Crystal  Space group  Theory  Bulk modulus B [GPa]  measured
orthorhombic TaV2C  Cmcm, no. 63  r2SCAN meta-GGA  270  -
orthorhombic Y4GeSi3  Pmm2, no. 25  r2SCAN meta-GGA  91  -
scheelite strontium tungstate  I4_1/a, no. 88  r2SCAN+U  74  bulk modulus = 64 GPa
Hf2PdH2  I4/mmm  r2SCAN meta-GGA  155  -
monoclinic Ta11W5  Pm, no. 6  r2SCAN+rVV10  236  -
trigonal Ba8Ta7O24  P3m1, no. 156  r2SCAN meta-GGA  130  -
orthorhombic Hg2ZnTe3  Imm2, no. 44  r2SCAN+rVV10  46  -
rhombohedral C5N4  R3c, no. 161  r2SCAN meta-GGA  2  bulk modulus = 4.4 GPa (equation of state under compression)
orthorhombic Ga2Al2SnSb2Se  Fmm2, no. 42  r2SCAN+rVV10  53  -
bixbyite In2O3  Ia-3  r2SCAN+rVV10  174  bulk modulus = 184 GPa (powder, synchrotron XRD in diamond anvil cell at room temperature)
cubic Fe2Al3Si  Fd-3m, no. 227  r2SCAN meta-GGA  135  -
monoclinic Li4CoMn3(PO4)4  Pm, no. 6  r2SCAN+U  94  -
rhombohedral AuInTe2  R-3m, no. 166  r2SCAN+rVV10  64  -
Ti3InB  Pm-3m  r2SCAN meta-GGA  131  -
monoclinic Cu2CdGeTeSe3  Cm, no. 8  r2SCAN meta-GGA  60  -
tetragonal MgCdSi2As4  I-4, no. 82  r2SCAN+rVV10  69  -
monoclinic Zr3NbC  C2/m, no. 12  r2SCAN meta-GGA  136  -
orthorhombic Zr3ZnN  Cmcm, no. 63  r2SCAN meta-GGA  141  -
Sc6Co2In  Immm  r2SCAN meta-GGA  74  -
trigonal CsSn6Te8  P-3, no. 147  r2SCAN+rVV10  30  -
Co5Al3  Cmmm  r2SCAN meta-GGA  190  -
monoclinic VFe3Si2  C2/m, no. 12  r2SCAN meta-GGA  231  -
CuHg2GaS4  I-4  r2SCAN+rVV10  74  -
1T-titanium diselenide  -  DFT (PBEsol)  36  -